Simulation summary

Y4InSe3 (I4/mmm), neutral H interstitial, 32-atom cell, from the pure elements / BEEF-vdW (remark: doubtful: it includes the strain energy of another functional's geometry) / defect formation enthalpy ΔHf: 0.35 eV
La2Ni9Si (lanthanum nickel silicide) (Cmmm, orthorhombic), Gd-for-La substitution (GdLa), 1-in-6 replacement / GGA-PBEsol / electronic density of states near the Fermi level (within about 0.4 eV): 0.934 states/eV per atom / spin polarisation near the Fermi level: 0.89 % / total spin magnetic moment of the cell: 6.904 μ_B / largest local spin magnetic moment μ_spin: 6.950 μ_B
InGeS3 (C2/m, monoclinic), atomically thin sheet, 2-layer stack / PBEsol+D3(BJ) / electron affinity: 4.69 eV
Pd4Ni2Ge2Si (Amm2) / r²SCAN+rVV10+SOC / electronic density of states near the Fermi level (within about 0.4 eV): 0.269 states/eV per atom
intermetallic CoPtNi3 (110) (I4mm, tetragonal), 5.5 Å thick film / HSE (remark: doubtful) / vacuum work function: 4.61 eV
Cu2ZnO3 (copper zinc oxide) (Pmmn, orthorhombic) / MACE-MPA-0 (machine-learned potential) / average volume per atom: 10.8 Å³ per atom
LaYSc2O6 (lanthanum yttrium scandium oxide) (Pmn21, orthorhombic), (010) facet, 11.5 Å thick film / HSE / ionisation energy: 6.46 eV
majindeite (Mg2Mo3O8), Ta-for-Mg substitution (TaMg) (6-fold site), 1-in-4 replacement / LAK (remark: doubtful: a label or description may not fit the structure that was computed) / calculated width of the largest electronic gap close to EF: 0.425 eV / calculated HOMO-LUMO gap: 0.000 eV
CoB2O4 (C2/c, monoclinic) / BEEF-vdW (remark: not the ground state) / calculated HOMO-LUMO gap: 0.217 eV
Sn5Se7 (tin selenide) (C2/m, monoclinic) / r²SCAN / a-axis lattice constant: 13.46 Å / cell length b: 4.013 Å / length of lattice vector c: 12.68 Å / β (conventional cell): 103.8 °
D022 NbPd3 (I4/mmm), Li substituting for Pd (site 1 of 2), 6.67% Li / r²SCAN / electronic density of states near the Fermi level (within about 0.4 eV): 0.506 states/eV per atom
intermetallic Pt2ZnAu (C2/c, monoclinic) / DFT-LDA / average volume per atom: 14.8 Å³ per atom
alpha-YC2, Cl-for-C substitution (ClC), 1-in-16 replacement / GGA-PBEsol / substitutional energy: 1.19 eV
CuZn2P2O8 (P-1), (001) surface, 6.1 Å film / GGA-PBEsol / ionisation energy: 7.25 eV
intermetallic NbRh (P2/m, monoclinic), Cu-for-Rh substitution (CuRh) (site 2 of 2), 1-in-12 replacement / OFR2 / electronic density of states near the Fermi level (within about 0.4 eV): 0.923 states/eV per atom
hexagonal CrSi2, Te-for-Si substitution (TeSi), 1-in-18 replacement / PBEsol+U (remark: doubtful: the moment doesn't fit the electron count, so bands are partly filled on this k-mesh) / total spin magnetic moment of the cell: 13.59 μ_B / largest local spin magnetic moment μ_spin: 1.984 μ_B
Cd2Ge2PBiAs2 (C2) / PET-OMat-S (machine-learned potential) / enthalpy of formation: 0.00 eV per atom
intermetallic MnSn (10-10) (P6/mmm, hexagonal), 12.3 Å thick film / HISS / electronic density of states near the Fermi level (within about 0.2 eV): 0.316 states/eV per atom / spin polarisation near the Fermi level: -23.50 % / largest local spin magnetic moment μ_spin: 4.313 μ_B
MoNiB2 (P21/m) / BEEF-vdW / electronic density of states near the Fermi level (within about 0.4 eV): 0.314 states/eV per atom
intermetallic AgCu7 (100) (I4/mmm, tetragonal), 9.1 Å thick film / r²SCAN / vacuum work function: 4.41 eV
SnSiTe3 (C2/m, monoclinic) / GGA-PBEsol / calculated band gap: 0.00 eV
Mg2PdO4 (Imma), Ca substituting for Mg (6-fold site), 1 in 16 / HSE (remark: doubtful: it includes the strain energy of another functional's geometry) / substitutional energy: 0.43 eV
Hf2CoSi2 (hafnium cobalt silicide) (C2/m, monoclinic) / HSE12s / electronic density of states near the Fermi level (within about 0.4 eV): 0.439 states/eV per atom
In6N4PAs (P3m1), neutral In vacancy (site 3 of 6), 36-atom cell, from the pure elements / MS1 (remark: doubtful: it includes the strain energy of another functional's geometry) / defect formation enthalpy ΔHf: 0.19 eV
HfSiO4 (I41md, tetragonal) / r²SCAN+rVV10 / hole effective mass (harmonic mean over directions): 1.720 mₑ
intermetallic VMo3 (010) (Immm, orthorhombic), 10.9 Å thick film / r²SCAN / average nearest-neighbor distance: 2.633 Å / extent of the slab's atomic coordinates along the surface normal: 8.676 Å / shortest interatomic distance: 2.589 Å
zinc-blende InAs (F-43m), Mo substituting for In, 1 in 16 / DFT-LDA (remark: doubtful) / substitutional energy: 2.68 eV
intermetallic NbRh5, (100) surface slab, ~8 Å thick, outermost Nb replaced by Ta / rMS-RPBEl / electronic density of states near the Fermi level (within about 0.2 eV): 1.250 states/eV per atom
Ba2WO5 (barium tungsten oxide) (Pnma, orthorhombic), Te-for-W substitution (TeW), 1-in-4 replacement / DFT-LDA / calculated width of the largest electronic gap close to EF: 2.869 eV / calculated HOMO-LUMO gap: 2.869 eV [experiment: undoped Ba2WO5 (Pnma): band gap 3.9 eV (powder, UV-vis diffuse reflectance)]
CaPdAs (calcium palladium arsenide) (Amm2, orthorhombic) / PBEsol+DMFT / largest long-lived d-shell local moment in the paramagnetic state: 0.023 μ_B / largest unscreened (instantaneous) d-shell local moment: 0.652 μ_B / ratio of the quasiparticle effective mass to the band mass: 1.014
Cd2ZnS2Te (Cm, monoclinic) / r²SCAN / a-axis lattice constant: 13.95 Å / cell length b: 4.170 Å / length of lattice vector c: 5.915 Å
intermetallic TiRhCuSn (110) (F-43m, cubic), 8.8 Å thick film / optB88-vdW (remark: doubtful: it includes the strain energy of another functional's geometry) / surface energy σ: 1.22 J m⁻²